DFT results

[LAK] HfZrCN (P6̄m2), periodic 2/2 multilayer (remark: doubtful: it includes the strain energy of another functional's geometry): ΔH_f = -1.43 eV/atom
[PET-MAD-S 1.6 (machine-learned potential)] HgAsP (Pbcm), periodic 2/2 multilayer (remark: doubtful: it relaxed to a cell whose proportions differ from the given one's by over 8%): ΔH_f = 0.04 eV/atom
[DFT-HSE06] CrCo₂Ru (I4̄m2) (remark: doubtful: it includes the strain energy of another functional's geometry): ΔH_f = 0.85 eV/atom
[SevenNet-0 (machine-learned potential)] Ti₆AlSn (P3̄m1), periodic 2/2 multilayer: ΔH_f = -0.34 eV/atom
[PET-OMat-S (machine-learned potential)] Hf2GaC (R3m): ΔH_f = -0.76 eV/atom
[PET-OMat-S (machine-learned potential)] TiCoRhSi (Cmmm), periodic 2/2 multilayer: ΔH_f = -0.74 eV/atom
[DFT-HSE06] Pt₂NiGa (I4/mmm) (remark: doubtful: it includes the strain energy of another functional's geometry): ΔH_f = -0.64 eV/atom
[DFT-r2SCAN] InVO4 (Cmcm): ΔH_f = -2.31 eV/atom
[r2SCAN+D3(BJ)] SrAuSi (P6̄m2) (remark: doubtful: it includes the strain energy of another functional's geometry): ΔH_f = -0.70 eV/atom
[DFT-PBEsol] dicopper tin trisulfide (Cc): ΔH_f = -0.37 eV/atom; vs expt.: formation enthalpy -263.8 kJ/mol (powder, measured enthalpy of 2CuS + SnS reaction)
[DFT-r2SCAN] LiCu₃ (I4/mmm): ΔH_f = 0.00 eV/atom
[DFT-PBEsol] Al₆BiSbTe₄ (P4/mmm), periodic 1/1 multilayer: ΔH_f = -0.14 eV/atom
[PET-OMat-S (machine-learned potential)] HfZrC2 (P63/mmc): ΔH_f = -0.84 eV/atom
[DFT-HSE06] HfZrCu₂Ga₂ (P3̄m1), periodic 1/1 multilayer: ΔH_f = -0.45 eV/atom
[r2SCAN+SOC] CaIrPtSiGe (Pmm2), 1 + 1 superlattice (remark: doubtful: it includes the strain energy of another functional's geometry): ΔH_f = -0.89 eV/atom
[DFT-r2SCAN] BaEuZn4Si3Ge (Cm), 2 + 2 superlattice: ΔH_f = -0.39 eV/atom
[MACE-MPA-0 (machine-learned potential)] Ca4CdSnPb (R-3m), 2 + 2 superlattice: ΔH_f = -0.53 eV/atom
[SOGGA] TiNiPt₂AlGa (Pmm2), periodic 1/1 multilayer (remark: doubtful: it includes the strain energy of another functional's geometry): ΔH_f = -0.68 eV/atom
[RPA@r2SCAN] fluorite-type tin dioxide: ΔH_f = -1.66 eV/atom; vs expt.: SnO2 (tetragonal, P42/mnm): formation enthalpy -580.7 kJ/mol, or -2.006 eV/atom (298 K)
[DFT-PBEsol] K₂AgF₅ (P4/mmm): ΔH_f = -1.95 eV/atom
[DFT-HSE06] CdHgSe₂ (R3̄m): ΔH_f = -0.33 eV/atom
[DFT (LDA)] MnCo₂Sn (Fm3̄m) (remark: doubtful: it includes the strain energy of another functional's geometry): ΔH_f = -0.01 eV/atom; vs expt.: formation enthalpy -62.41 kJ/mol (powder, 298 K, high-temperature direct synthesis calorimetry)
[DFT-r2SCAN] Ir₂Ni₄Al₂C (P4/mmm): ΔH_f = -0.38 eV/atom
[DFT-r2SCAN] TiNbC (P3m1), periodic 3/3 multilayer: ΔH_f = -0.67 eV/atom
[DFT-PBEsol] Ti₂Mn (I4/mmm): ΔH_f = -0.19 eV/atom
[DFT-HSE06] MgZn₃Hg₂TeSSe₄ (Cm), periodic 2/2 multilayer: ΔH_f = -0.71 eV/atom
[DFT-PBEsol] Ag₄InBi (F4̄3m): ΔH_f = 0.01 eV/atom
[WC] MgAuB₄ (P6/mmm), periodic 2/2 multilayer: ΔH_f = 0.26 eV/atom
[DFT-PBEsol] Ca2AgN (Cmcm): ΔH_f = -0.67 eV/atom
[LAK] HfNbSe2Te2 (P3m1) (remark: doubtful: it includes the strain energy of another functional's geometry): ΔH_f = -0.86 eV/atom
[DFT-PBEsol] WPtCu (P4/nmm): ΔH_f = -0.16 eV/atom
[DFT-r2SCAN] Li2Au2Ni (P4/mmm), 1 + 1 superlattice (remark: doubtful: it includes the strain energy of another functional's geometry): ΔH_f = -0.25 eV/atom